{"formula": "Ir6RuTi", "sg": "No. 225", "xc": "r2SCAN", "shear modulus [GPa]": 227, "Young's modulus [GPa]": 558}
{"formula": "PtPdS2", "sg": "No. 98", "case": "(116) surface plane", "xc": "r2SCAN", "surface energy [J/m²]": 1.1}
{"formula": "FeCuSe2", "sg": "No. 115", "xc": "HSEsol", "volume [Å³ per atom]": 21, "observed": "FeCuSe2 (P-42c): volume = 21.12 Å³/atom (diffraction)"}
{"formula": "K2Hf3O8", "sg": "No. 11", "xc": "r2SCAN0", "volume [Å³ per atom]": 15}
{"formula": "BeIr4Si2", "sg": "No. 123", "xc": "r2SCAN", "net moment [μB per atom]": 0.0}
{"formula": "AuCu2AgDy4Sr4Te6Se6", "sg": "No. 6", "xc": "r2SCAN+rVV10", "bulk modulus [GPa]": 49}
{"formula": "SnZn2CsP3", "sg": "No. 131", "xc": "r2SCAN", "net moment [μB per atom]": 0.0}
{"formula": "Sn2HgMgP4", "sg": "No. 82", "xc": "r2SCAN+rVV10", "lattice thermal conductivity in its best direction at 300 K by the Boltzmann equation in r2SCAN [W/(m K)]": 4.81}